Si3GeC2 in Cc, (010) surface, 10.1 Å film; DFT-PBEsol; theoretical Eg 0.00 eV
ReMoS2Te2 in Imm2, (1 1 0) surface plane, film thickness 15.1 Å; DFT-r2SCAN; theoretical Eg 0.00 eV
scheelite-type ZnCaF4, (0 0 1) surface plane, film thickness 5.5 Å; DFT-PBEsol; theoretical Eg 5.11 eV
Se in P3121; SCAN; theoretical Eg 0.67 eV; vs expt.: band gap 1.74 eV
ZrSi2 in Fddd, (1 1 0) surface plane, film thickness 8.8 Å; DFT-PBE; theoretical Eg 0.00 eV; vs expt.: bulk ZrSi2 (phase not stated): band gap 0 eV (metallic, no gap)
Fe2PBr in P4mm, sheet, 3 layers; PBE+D3(BJ); theoretical Eg 0.00 eV
Al2Ga2Sb3As in R3m, (11-20) surface plane, film thickness 4.3 Å; DFT-PBE; theoretical Eg 1.37 eV
SnGeSb2Te5 in Cm, (010) surface, 9.1 Å film; DFT-PBE; theoretical Eg 0.00 eV
SnHfSiGeO8 in Imm2; vdW-DF-cx; theoretical Eg 1.73 eV
TiZrBa2O6 in P4mm; HSE03; theoretical Eg 3.62 eV; vs expt.: TiZrBa2O6 (alloy, Pm-3m): band gap 3.3 eV (diffuse reflectance)
RbBSe3 in P21/c, (0 0 1) surface plane, film thickness 5.9 Å; DFT-r2SCAN; theoretical Eg 1.87 eV
NaAgCl2 in P4/mmm; HSE06@PBE; theoretical Eg 2.80 eV
ZnSiN2 in R3m, (11-20) surface plane, film thickness 9.3 Å; HSE06@PBE; theoretical Eg 2.48 eV
MoWO4 in Cm, sheet, 2-layer-thick film; HSE06@PBE; theoretical Eg 1.76 eV
BaN2 in C2/c; DFT-r2SCAN; theoretical Eg 0.00 eV
CuLiCl2 in P3m1; DFT-PBE; theoretical Eg 1.44 eV
TiHfC2 in P4/mmm, (1 1 0) surface plane, film thickness 4.5 Å; DFT-PBE; theoretical Eg 0.00 eV
PbTe, (010) film, about 8 Å thick; WC; theoretical Eg 0.55 eV
MoSSe in C2/m, sheet, 2-layer-thick film; rev-vdW-DF2; theoretical Eg 1.08 eV; vs expt.: MoSSe (Janus 1H monolayer, P3m1): optical gap 1.75 eV (monolayer, 77 K, photoluminescence)
SnO2 in P3221; PBEsol+D3; theoretical Eg 1.72 eV; vs expt.: SnO2 (tetragonal): band gap 3.6 eV (bulk value)
Be2MnCo in Fm-3m, (110) surface, 3.7 Å film; optB88-vdW; theoretical Eg 0.00 eV
ZnHgSSe in P3m1; DFT-HSE06; theoretical Eg 0.83 eV
beta-Ga2O3 in C2/m, (001) surface, 22.6 Å film; DFT-PBEsol; theoretical Eg 1.08 eV; vs expt.: bulk Ga2O3 (β, C2/m): optical gap 4.7 eV (single crystal, (001) face, UV transmission)
2H-WTe2 in P63/mmc, sheet, 4 layers; DFT (LDA); theoretical Eg 0.89 eV; vs expt.: WTe2 (1T'): band gap 0.06 eV (monolayer, film, epitaxial, approximate, spin-orbit gap, STS and ARPES)